Computed values

Within PW91, La4BiSb3 (Pm-3m) (remark: doubtful: it includes the strain energy of another functional's geometry) is found to have a ΔE<sub>mix</sub> vs. Fm-3m LaSb and Fm-3m LaBi of 2.554 meV/atom. As measured, GaN (P63mc) has a volume of 11.52 Å³/atom (diffraction). zinc-blende GaN (F-43m) was studied in DFT (PBEsol), where its volume equals 11.4 Å³ per atom. Within r²SCAN+D3(BJ), AlBNP (R3m) (+1.5% shear strain between [1-100] and [0001]) is found to have a strain-induced change in total energy of 0.730 meV/atom and a τ of 1.373 GPa. PtSnO<sub>2</sub> (R-3m) was studied in TPSS (remark: doubtful: it includes the strain energy of another functional's geometry), where its heat of formation equals -0.71 eV/atom. Ba<sub>3</sub>Sr<sub>5</sub> (I4/mmm) was studied in DFT (r2SCAN), where its mixing energy relative to Sr and Ba in the Fm-3m structure equals 0.477 meV/atom. antifluorite Li<sub>2</sub>Te (+2.4% uniaxial strain along [111]) was studied in DFT (PBEsol), where its calculated band gap equals 2.28 eV. Within DFT (PBEsol), HfTiSi<sub>4</sub> (F222) is found to have an incompressibility of 148 GPa. ZrTaC<sub>2</sub> (P4/mmm) was studied in DFT (r2SCAN), where its bulk resistivity at room temperature equals 20.3 uOhm cm. Within DFT (PBEsol), Al<sub>2</sub>PN (R3m) is found to have a density of 2.743 g cm⁻³, an avg. NN distance r<sub>NN</sub> of 2.049 Å, a cell length a of 3.452 Å, a length of lattice vector c of 34.84 Å and a N-site bond length averaged over the 4 nearest neighbours of 2.020 Å. Na<sub>4</sub>H<sub>3</sub>F (Pm-3m) was studied in DFT (PBE), where its hole eff. mass (directional harmonic avg.) equals 1.458 m0, its shear modulus (VRH average) equals 21.62 GPa, its VRH Young's modulus equals 51.54 GPa, its Γ-point frequency of the computational cell's topmost phonon branch equals 850.1 cm⁻¹, its ΔE<sub>mix</sub> vs. Fm-3m NaF and Fm-3m NaH equals 5.621 meV/atom and its polycrystalline Poisson's ratio ν (Hill average) equals 0.192. Ti2PtAl (P4/mmm) was studied in DFT (r2SCAN) (remark: without LO-TO splitting), where its maximum zone-center phonon frequency (no LO-TO splitting) equals 321 cm⁻¹. L12 LaPd<sub>3</sub> (-2.4% biaxial strain in the (001) plane) was studied in DFT (PBEsol), where its ρ<sub>0λ</sub> within the basal plane equals 18.87 10⁻¹⁶ Ω m², its c-axis resistivity scaling figure of merit (ρ<sub>0λ</sub>) equals 17.81 10⁻¹⁶ Ω m², its strain-induced change in total energy equals 11.34 meV/atom and its average in-plane stress (tensile positive) equals -4.841 GPa. Within HSE06@PBE, rhombohedral NaN<sub>3</sub> (+2% uniaxial strain along [11-20]) (remark: doubtful: the cells may differ in a second way, such as a distortion that only some of them made, so their differences needn't come from the stated change) is found to have a calculated E<sub>g</sub> (direct) of 5.753 eV. Measurements on unstrained GeO2 (rutile, P42/mnm) find a band gap of 4.68 eV. Within revPBE, rutile GeO<sub>2</sub> (+0.75% biaxial strain in the (001) plane) is found to have a calculated band gap of 1.34 eV. HfNbN (P4/nmm) was studied in DFT (r2SCAN), where its ρ<sub>0λ</sub> within the basal plane equals 12.07 10⁻¹⁶ Ω m², its c-axis resistivity scaling figure of merit (ρ<sub>0λ</sub>) equals 13.24 10⁻¹⁶ Ω m², its polycrystalline Poisson's ratio ν (Hill average) equals 0.270, its polycrystalline longitudinal sound velocity equals 5.816 km/s, its transverse acoustic velocity v<sub>T</sub> in polycrystalline form equals 3.265 km/s and its Debye temperature from elastic constants equals 448.3 K. Within PBE+SOC, ZrRuPtSi<sub>2</sub> (I-4m2) is found to have a DOS near E<sub>F</sub> (about ±0.2 eV) of 0.369 states/eV per atom.